{"compound": "diantimony tetroxide (SbO₂)", "space_group": "Fm3̄m", "experiment": "SbO2 (Pna21): volume 12.90 Å³/atom (diffraction)", "method": "SCAN", "volume [Å³/atom]": 11.9}
{"compound": "alpha-Ta2C", "space_group": "P-3m1", "system": "-2% biaxial strain in the (0001) plane", "experiment": "unstrained Ta2C (P-3m1): volume 13.77 Å³/atom (293 K, diffraction)", "method": "GGA-PBEsol", "volume [Å³/atom]": 13.3}